Calculated properties

When RbCoO2 [P21] is calculated with r2SCAN+U, the mean atomic volume is 16.4 Å³ per atom.
We ran DFT-r2SCAN on Hf3(BO3)4 [I432] and found that its calculated band gap is 0.63 eV.
We ran r2SCAN+rVV10 on hexagonal rubidium sulfide (Rb2S2) [P-62m] and found that its mean atomic volume is 33.8 Å³ per atom. In experiments on Rb2S2 (R-3m), the volume is 39.38 Å³/atom (diffraction).
When ZnO [P42/mnm] is calculated with DFT-HSE06, the calculated smallest direct gap is 2.54 eV. Experimentally, ZnO (wurtzite, P63mc) has a band gap of 3.2 eV.
We ran DFT-r2SCAN on hexagonal zirconium niobium boride (ZrNbB4) [P6/mmm] and found that its mass per unit volume is 6.47 g/cc, its decomposition energy (negative if stable) is -5 meV/atom, its cohesion energy is 7.06 eV per atom and its electronic DOS g(EF) is 0.23 per eV per atom.
When tetragonal intermetallic YRhPt2 [P4/mmm] is calculated with DFT-r2SCAN, the net spin moment is 0.00 Bohr magnetons per atom.
When tetragonal potassium titanium manganese antimonide (K4TiMn2Sb4) [I-42m] is calculated with r2SCAN+rVV10, the decomposition energy (negative if stable) is 32 meV/atom.
We ran DFT-PBEsol on rhombohedral sodium europium oxide (NaEuO2) [R-3m] and found that its f → unoccupied band transition energy within Hubbard-I is 7.5 eV.
When CuCrSe2 [P63mc] is calculated with DFT-r2SCAN (remark: the magnetic order is undecided), the net spin moment is 0.75 Bohr magnetons per atom.
We ran r2SCAN+D4 on orthorhombic silver mercury sulfide (Ag2HgS2) [Pnnm] and found that its mean atomic volume is 22.8 Å³ per atom. Experiment gives Ag2HgS2 (P21/c) a volume of 20.34 Å³/atom (diffraction).
We ran r2SCAN+rVV10 on tetragonal vanadium nickel beryllium silicide (VNi2Be3Si) [P4/nmm] and found that its ΔEf is -0.35 eV per atom.
We ran r2SCAN+U on tetragonal Mo2ClF5 [I-4m2] and found that its mass per unit volume is 2.97 g/cc.
When hexagonal GeSb4Te7 [P-3m1] is calculated with rev-vdW-DF2, the ΔEf is -0.12 eV per atom. As measured, it has a formation enthalpy of -135.32 kJ/mol, or -0.11687 eV/atom (layered tetradymite-like, 298 K, silver-saturated, extrapolated from 455-505 K, EMF of galvanic cells).
We ran DFT-r2SCAN on hexagonal MnCs2TeO6 [P-6m2] (bands: r2scan) and found that its W (frontier d-orbital bandwidth) is 1.46 eV, its largest hopping integral in the frontier d bands is 0.694 eV and its on-site energy spread within the frontier d manifold is 0.12 eV.
We ran DFT-r2SCAN on cubic intermetallic AcAuSn [F-43m] and found that its mean atomic volume is 30.7 Å³ per atom.
We ran DFT-HSE06 on CsSc2AsS2 [P-3m1] and found that its calculated smallest direct gap is 2.00 eV.